Simulation summary

compound & symmetry & case & theory & calculated VBM–CBM gap [eV] & lab value \\
\hline
Mg3In4N6 & P-3m1 & - & DFT-HSE06 & 0.11 & - \\
CaSb2Te4 & R-3m & - & DFT-HSE06 & 0.88 & - \\
TlPbY15Ni15O56 & C2 & - & r2SCAN+U & 0.60 & - \\
LiAlGe2P4 & I-4 & - & DFT-HSE06 & 2.00 & - \\
Hg2Nb2O7 & Ima2 & - & DFT-HSE06 & 2.08 & Hg2Nb2O7 (Fd-3m): band gap 1.8 eV (n-type electrode) \\
Ga3CrO6 & P21/m & - & r2SCAN+U & 2.52 & - \\
CaMgPt6 & Fm-3m & - & DFT-r2SCAN & 0.00 & - \\
InNbO3 & P2_1/c & - & DFT-HSE06 & 0.85 & - \\
Zn2Ga2O5 & P63/mmc & - & DFT-HSE06 & 3.04 & - \\
Sr2CrGeO6 & Fm-3m & - & DFT-r2SCAN & 0.00 & - \\
GaAl3O6 & Ia-3 & - & r2SCANh & 6.13 & GaAl3O6 (alloy, R-3c): band gap 7.88 eV (film, XPS energy-loss onset) \\
aluminum monophosphide & P6_3cm & - & DD-RSH-CAM & 2.95 & AlP (cubic, F-43m): band gap 2.4 eV (298 K) \\
Rb2GeTe3O12 & P-31m & no spin & r2SCAN+U & 3.29 & - \\
MnFeCo2 & P4/nmm & - & DFT-r2SCAN & 0.00 & - \\
LaYAl2O6 & Pmn2_1 & - & DFT-HSE06 & 6.24 & - \\
Ba2La5MgGa12 & R-3m & - & r2SCAN+rVV10 & 0.00 & - \\
ordered LaCuSe1.5S0.5 & P2_1 & - & DFT-HSE06 & 1.72 & - \\
Mn4N3 & Cmmm & - & DFT-r2SCAN & 0.00 & - \\
K2AgNbS4 & Fddd & - & DFT-HSE06 & 3.07 & - \\
Ag3TaF8 & P1 & - & DFT-HSE06 & 3.98 & - \\
orthorhombic indium(II) sulfide & - & - & HSEsol & 2.04 & band gap 1.9 eV (orthorhombic) \\
AuGaS2 & Ibam & - & HSE06+D3 & 1.32 & - \\
PtVO4 & I4_1md & - & DFT-HSE06 & 2.09 & - \\
SrZn2N2 & P-3m1 & - & DFT-HSE06 & 1.65 & band gap 1.6 eV (powder) \\